Calculated properties

formula	symmetry	expt.	functional	average volume per atom [Å3/atom]
AgYPd2	No. 123	-	HSE06	18.6
PdPtNi2Te8	No. 12	-	HSE06+D3(BJ)	22.0
MgSnPAs	No. 160	-	PBEsol	26.2
Ga5N3Sb2	No. 160	-	HSE06	17.0
TiS	P63/mmc	volume 15.18 Å³/atom (diffraction)	r2SCAN	14.8
HfZr3CN3	No. 221	-	HSE03	12.1
Sr4Zn3HgAs4	P1	-	MACE-MPA-0 (machine-learned potential)	26.8
CaZnSn	No. 194	CaZnSn (P63mc): volume 23.86 Å³/atom (diffraction)	r2SCAN	25.1
V2Cu2C	No. 166	-	HSE06	11.6
L12 ScIr3	No. 221	-	PBEsol	14.8
Ag2CdSiTe4	No. 121	-	r²SCAN+rVV10	31.0
Cd2InGa3O8	R-3m	-	PBEsol	12.0